First-principles data

[PBEsol] Hf2InN in R3m: mean atomic volume = 16.4 Å^3/atom
[r2SCAN+rVV10] WPtNi in I4mm: mean atomic volume = 13.6 Å^3/atom
[PBEsol] Sr3Sc2O5Se in P4/mmm (remark: without LO-TO splitting): top zone-centre optical mode = 734 cm-1
[r2SCAN] In5NP2As2 in R3m, biaxially strained by -1.6% in the (0001) plane: a = 4.045 Å, unit cell dimension c = 51.06 Å, ρ = 5.508 g cm⁻³, average nearest-neighbor distance = 2.447 Å, shortest As–neighbor distance in the first coordination shell = 2.565 Å, distance from arsenic to the furthest atom in its first coordination sphere = 2.624 Å
[r2SCAN] Sr2AuO2Br in R-3m, fixed Ba2AuO2Br cell: εs = 12.5
[HSE06] Ga2In2As2PSb in P2: formation energy from the elements = -0.32 eV per atom
[r2SCAN] LaO2 in Immm: calculated bandgap = 3.43 eV
[LDA (VWN)] MgHfPtZn in F-43m, +1.5% biaxial strain in the (001) plane, other dimensions held: density of electronic states g(E) within roughly 0.2 eV on either side of the Fermi level = 0.483 states/eV per atom, mean magnitude of the group velocity on the Fermi surface = 4.365 10⁵ m/s
[WC] Cs2La2SSe3 in P3m1, +1.5% biaxial strain in the (0001) plane, other dimensions held: E_strain = 4.090 meV per atom, average in-plane stress (σxx + σyy)/2 (tensile > 0) = 1.251 GPa
[HSEsol] Ba6TiO8 in Fm-3m: calculated Eg (direct) = 3.317 eV
[HSE06+D3(BJ)] TaWS3Te in P3m1, +3% uniaxial strain along [1-100]: calculated bandgap = 0.00 eV
[PBEsol] La2Pt in I4/mcm: electron-phonon resistivity at 300 K = 91.4 μΩ cm
[HSE06] thortveitite (scandium disilicate): calculated bandgap = 6.39 eV
[DD-RSH-CAM] TaIrSn in F-43m: calculated bandgap = 1.42 eV; vs measured: optical gap 2.4 eV (diffuse reflectance)
[HSE06] FrCs3Br4Cl4 in Amm2: conduction-band effective mass = 1.24 m_0
[PBEsol] Ca3SeC3 in Cmmm, under uniaxial strain of +1% in the [010] direction (remark: without LO-TO splitting): top zone-centre optical mode = 1662 cm-1
[r2SCAN+SOC] ScInTe2 in Cm: density of electronic states g(E) within roughly 0.4 eV on either side of the Fermi level = 0.236 states/eV per atom
[r2SCAN] BaSrIr2Ge6 in Amm2: formation energy from the elements = -0.57 eV per atom
[HSE06] InAlMo2O8 in P-3m1, biaxially strained by -0.5% in the (0001) plane: calculated Eg (direct) = 4.219 eV
[PBEsol] Ag2Te in P212121: bulk modulus = 68 GPa; vs measured: Ag2Te (monoclinic beta-Ag2Te, P21/c): bulk modulus 66.48 GPa (powder, 300 K, high-pressure XRD)
[r2SCAN] NbWMo4 in P-1: density of electronic states g(E) within roughly 0.4 eV on either side of the Fermi level = 0.488 states/eV per atom
[MACE-MPA-0 (machine-learned potential)] PbNbO3 in Pm-3m: formation energy from the elements = -2.07 eV per atom
[PBEsol] platinum dibromide (PtBr2) in P21/c: formation energy from the elements = -0.35 eV per atom; vs measured: PtBr2 (phase not stated): formation enthalpy -19.2 kcal/mol (298 K)
[HISS+SOC] Ag3LuBr6 in R3, fixed Na3LuBr6 cell: calculated Eg (direct) = 3.966 eV